{"compound": "LiF", "space_group": "P6_3/mmc, no. 194", "method": "DFT-PBEsol", "cell volume per atom [Å^3/atom]": 9.5, "observed": "LiF (Fm-3m): volume = 8.17 Å³/atom (diffraction)"}
{"compound": "LiNbO3-type TiZnO3", "system": "uniaxial strain ε = -0.8% along [1-100]", "method": "rigid-ion Morse (force field)", "cell volume per atom [Å^3/atom]": 10.1}
{"compound": "half-Heusler BiCoHf", "method": "DFT (r2SCAN)", "formation enthalpy [eV/atom]": -0.35}
{"compound": "ordered W2Si0.25Ge0.75", "space_group": "P422, no. 89", "method": "DFT-PBEsol", "formation enthalpy [eV/atom]": 0.15}
{"compound": "Hg2Ge2Sb3As", "space_group": "C2, no. 5", "method": "DFT-PBEsol", "remark": "without LO-TO splitting", "maximum zone-center phonon frequency (no LO-TO splitting) [cm-1]": 233}
{"compound": "ZnIn2Ba3", "space_group": "P4/mmm, no. 123", "method": "DFT-PBEsol", "cell volume per atom [Å^3/atom]": 34.8}
{"compound": "PbSn2Si", "space_group": "P-6m2, no. 187", "system": "uniaxial strain ε = -3% along [0001]", "method": "DFT (r2SCAN)", "strain energy [meV/atom]": 7.878, "uniaxial stress σ (positive in tension) [GPa]": -2.726}
{"compound": "LiGeF3", "space_group": "R3m", "method": "PET-MAD-S 1.6 (machine-learned potential)", "formation enthalpy [eV/atom]": -2.61}
{"compound": "W4V5", "space_group": "P-3m1, no. 164", "method": "PET-MAD-S 1.6 (machine-learned potential)", "Hill-averaged shear modulus GH [GPa]": 65.88, "VRH-averaged elastic modulus E [GPa]": 177.9, "single-crystal elastic constant C11 [GPa]": 284.7, "single-crystal elastic constant C12 [GPa]": 150.7, "single-crystal elastic constant C13 [GPa]": 160.4, "single-crystal elastic constant C33 [GPa]": 272.2}
{"compound": "BiHfAl", "space_group": "P4/nmm, no. 129", "method": "vdW-DF2", "calculated band gap [eV]": 0.00}
{"compound": "Ba2AgAs", "space_group": "R-3m", "method": "hybrid DFT (HSE06)", "CBM effective mass [m_0]": 0.33}
{"compound": "ordered Sc0.5In0.5N", "space_group": "P-4m2, no. 115", "method": "TASK", "calculated band gap [eV]": 2.16}